Calculated properties

compound  symmetry  case  method  remark  result  expt.
Ag2MnF6  C2/m  -  PET-OMat-S (machine-learned potential)  -  softest optical mode frequency at q = 0 (negative if unstable) 16.69 1/cm  -
CsPuCO5  P63/mmc  -  r²SCAN  -  computed energy gap 2.0 eV  -
monoclinic CdI3  No. 5  -  r2SCAN+rVV10  -  median optical transition energy E_med 5.316 eV  -
AlB2-type B2Ti  No. 191  -  SCAN  -  ΔE_f -1.1 eV/atom  formation enthalpy = -323.84 kJ/mol (AlB2 type, 298 K)
trigonal Fe2S6Y  No. 162  -  PBEsol  -  ΔE_f -0.7 eV/atom  -
trigonal S8SnTi2Zr  No. 156  -  r2SCAN+rVV10  -  cell volume per atom 21 Å³ per atom  -
tetragonal As4CdGa2Ge  No. 121  -  TPSSh  -  computed energy gap 0.7 eV  -
cubic Cr5MgSe8  No. 216  -  HSE06  -  computed energy gap 0.0 eV  -
orthorhombic CoRu  No. 51  on the lattice of RuIr  BEEF-vdW  -  net spin moment 0.8 μ_B/atom  -
tetragonal Fe5NiPt4  No. 123  -  EAM (force field)  -  elastic modulus C44 92.64 GPa; ν (Hill average) 0.375; polycrystalline longitudinal sound velocity 4.211 km s⁻¹; speed of sound (shear waves, polycrystal) 1.881 km s⁻¹; θ_D from the mean sound velocity 272.6 K  -
C9H6FNO3Se  P-1  -  r2SCAN+D3(BJ)  doubtful  electron effective mass m* 3.02 m_0  -
orthorhombic Fe2GaInMn4  No. 47  -  PBEsol  -  net spin moment 1.6 μ_B/atom  -
triclinic C6H4F8N2O6  No. 2  -0.5% uniaxial strain along [100]  r2SCAN+rVV10  doubtful  directionally averaged hole effective mass (harmonic mean) 4.740 m_0  -
ZrTaSnTe6  Cm  -  r2SCAN+rVV10  -  ΔE_f -0.5 eV/atom  -
tetragonal Fe4IrNiSi2  No. 115  -  PBEsol  -  net spin moment 1.1 μ_B/atom  -
tetragonal ErPSe4  No. 141  -  PBEsol  -  cell volume per atom 27 Å³ per atom  -
rhombohedral BiI6InNa2  No. 146  +1% biaxial strain in the (0001) plane  mBEEF  -  electron effective mass m* 0.94 m_0  -
cubic Ba2BiFeO6  No. 225  -  MACE-MPA-0 (machine-learned potential)  not the ground state  bulk modulus 115 GPa  -
tetragonal AlNaSe4Si  No. 82  on the lattice of AgAlSiSe4  DSH+SOC  -  computed energy gap 4.2 eV  -
orthorhombic Cu2GeTe3  No. 44  -  PET-MAD-S 1.6 (machine-learned potential)  -  cell volume per atom 27 Å³ per atom  -
monoclinic CdCs4Pb2Zn  No. 12  -  PBEsol  -  ΔE_f -0.1 eV/atom  -
rhombohedral C4CrTiV2  No. 160  -  r²SCAN  doubtful: a missing or small moment may come from starting with too little spin, or none  mean density of states in a window of roughly ±0.2 eV centred on E_F 0.492 states/eV per atom  -
ZrPtSi  Pnma  +1.2% uniaxial strain along [100]  MACE-MPA-0 (machine-learned potential)  -  cell volume per atom 17 Å³ per atom  unstrained ZrPtSi (Pnma): volume = 16.17 Å³/atom (295 K, diffraction)
Pb3ZnS4  P-43m  -  MACE-MPA-0 (machine-learned potential)  -  cell volume per atom 31 Å³ per atom  -